{"compound": "SnGeS₂Se₂", "space_group": "P2/m", "method": "PBE+D3(BJ)", "remark": "without LO-TO splitting", "highest optical phonon frequency at Γ [cm-1]": 324}
{"compound": "Al₂PAs", "space_group": "Pmn2₁", "method": "r2SCAN+D3(BJ)-ATM", "remark": "without LO-TO splitting", "highest optical phonon frequency at Γ [cm-1]": 438}
{"compound": "SnGeSi2O8", "space_group": "Immm", "system": "at 6 GPa", "method": "GGA-PBEsol", "remark": "without LO-TO splitting", "highest optical phonon frequency at Γ [cm-1]": 909}
{"compound": "Li₂WO₄", "space_group": "Fd3̄m", "system": "(001) in-plane biaxial strain of -2.4%", "method": "GGA-PBEsol", "remark": "without LO-TO splitting", "highest optical phonon frequency at Γ [cm-1]": 932}
{"compound": "zinc-blende SiGe", "space_group": "F-43m", "system": "+1.5% biaxial strain in the (001) plane", "method": "r²SCAN", "remark": "without LO-TO splitting", "highest optical phonon frequency at Γ [cm-1]": 408, "measured": "Si0.5Ge0.5 (diamond-type random alloy, Fd-3m): highest zone-centre phonon 490 cm⁻¹ (film, 300 K, Raman scattering)"}
{"compound": "TiN", "method": "GGA-PBE", "remark": "without LO-TO splitting", "highest optical phonon frequency at Γ [cm-1]": 507}
{"compound": "Sn₅SeTe₄", "space_group": "I4/mmm", "method": "GGA-PBE", "remark": "without LO-TO splitting", "highest optical phonon frequency at Γ [cm-1]": 125}
{"compound": "TaTiCo6", "space_group": "P-6m2", "method": "MACE-MPA-0 (machine-learned potential)", "remark": "without LO-TO splitting", "highest optical phonon frequency at Γ [cm-1]": 250}